compound & space group & system & functional & cell volume per atom [Å³/atom] & lab value \\
\hline
PtO & Fm-3m & - & MACE-MPA-0 (machine-learned potential) & 12.5 & PtO (P42/mmc): volume 12.34 Å³/atom (diffraction) \\
Sc3TiP2 & P63/mmc & at 6 GPa & vdW-DF2 & 19.7 & - \\
Pb4SnS3Se2 & #139 & - & PET-MAD-S 1.6 (machine-learned potential) & 27.5 & - \\
Mg4Zn2STe5 & #156 & - & HSE06 & 23.9 & - \\
In3Al2B3P8 & #16 & biaxially strained by +2% in the (010) plane & r²SCAN & 18.9 & - \\
C6H18Si2Po & C2/c & - & rVV10 & 10.9 & - \\
Rh4NiPtAl6 & #123 & - & PBEsol & 13.1 & - \\
Bi2S2Se & #71 & - & LDA & 29.6 & - \\
Bi2Te3 & Fdd2 & +2% biaxial strain in the (100) plane & PBEsol & 35.0 & unstrained Bi2Te3 (R-3m): volume 33.95 Å³/atom (diffraction) \\
Ag2InGaO4 & #149 & - & MACE-MPA-0 (machine-learned potential) & 13.9 & - \\
InTaNi2 & #123 & - & r2SCAN+rVV10 & 14.8 & - \\
lanthanum oxide & #62 & - & r²SCAN & 15.8 & La2O3 (Ia-3): volume 18.62 Å³/atom (diffraction) \\
manganese distannide & #140 & - & PBEsol & 18.8 & volume 19.94 Å³/atom (157 K, diffraction) \\
Zn4Cd6SeSTe8 & P1 & - & MACE-MPA-0 (machine-learned potential) & 32.0 & - \\
TiRhCoGe & #160 & biaxially strained by +0.8% in the (0001) plane & PBEsol & 13.2 & - \\
AlSCl & #11 & - & HSE06+D3(BJ) & 23.3 & - \\